DFT results

PBEsol run on Sr2CuGe (R3m) (remark: without LO-TO splitting) finished: ω_max(Γ) = 199 1/cm
LAK run on LaYNi2 (Pm) finished: mean density of states in a window of roughly ±0.4 eV centred on E_F = 0.729 states/eV per atom
SG4 run on LaSc2Ga3 (P4/mmm) finished: computed band gap E_g = 0.00 eV
r2SCAN run on Mg3ZnSi2O8 (Cm), +1% uniaxial strain along [001] (remark: without LO-TO splitting) finished: ω_max(Γ) = 867 1/cm
r2SCAN run on Zn2PbSiN4 (Pm) finished: average volume per atom = 12.7 Å^3/atom
PBEsol run on zinc-blende cadmium(II) sulfide (F-43m) finished: directionally averaged lattice thermal conductivity κ_L at 300 K = 15.94 W m-1 K-1, isotopically pure lattice thermal conductivity κ_pure at 300 K, averaged over x, y and z = 16.84 W m-1 K-1; vs measured: CdS (P63mc): thermal conductivity 20 W/(m K) (283 K, handbook value)
PBEsol run on Zr6ZnAg (Pm-3) (remark: without LO-TO splitting) finished: ω_max(Γ) = 229 1/cm
PBEsol run on CaRuNiSi2 (I-4m2), fixed CaRuPtSi2 cell finished: resistivity ρ at 300 K = 16.8 μΩ·cm
r²SCAN+SOC run on MgTaIr2 (I4/mmm) finished: enthalpy of formation = -0.66 eV/atom
PBEsol run on SrPd2In5 (Immm) finished: mean density of states in a window of roughly ±0.2 eV centred on E_F = 0.328 states/eV per atom, G_Hill = 27.50 GPa, polycrystalline Young's modulus (Hill) = 72.59 GPa, Poisson's ratio ν_H in the Hill approximation = 0.320, aggregate compressional wave velocity V_P = 3.628 km s⁻¹, polycrystalline transverse sound velocity = 1.868 km s⁻¹
PBEsol run on Sn3C (R-3m) (remark: doubtful) finished: average band velocity magnitude at E_F = 9.767 10⁵ m/s
HISS run on ordered Mg0.2Hg0.6Zn0.2Te (R3m) finished: computed band gap E_g = 0.86 eV